{"compound": "rutile MoO₂", "space_group": "#136", "method": "r²SCAN+U", "rigidity modulus [GPa]": 100, "Young's modulus of elasticity [GPa]": 263}
{"compound": "Mg7B10O2", "space_group": "R-3m", "method": "r2SCAN", "bulk elastic modulus [GPa]": 155}
{"compound": "Ta₂VWSe₆", "space_group": "#182", "method": "HSE06", "computed electronic band gap [eV]": 1.13}
{"compound": "CdZn₂Sb₃", "space_group": "#14", "method": "r2SCAN", "V/N [A^3/atom]": 27.4}
{"compound": "pyrochlore WO₃", "experiment": "WO3 (P21/c): volume 13.22 Å³/atom (diffraction)", "method": "r2SCAN", "V/N [A^3/atom]": 16.8}
{"compound": "InGaSe₃", "space_group": "#169", "method": "evGW0", "computed electronic band gap [eV]": 2.72}
{"compound": "Ni₂GeTe₃", "space_group": "#4", "method": "r²SCAN+rVV10", "bulk elastic modulus [GPa]": 92}
{"compound": "W₅Mo₄Re₃C₁₂", "space_group": "#123", "method": "r2SCAN", "formation enthalpy [eV per atom]": 0.66}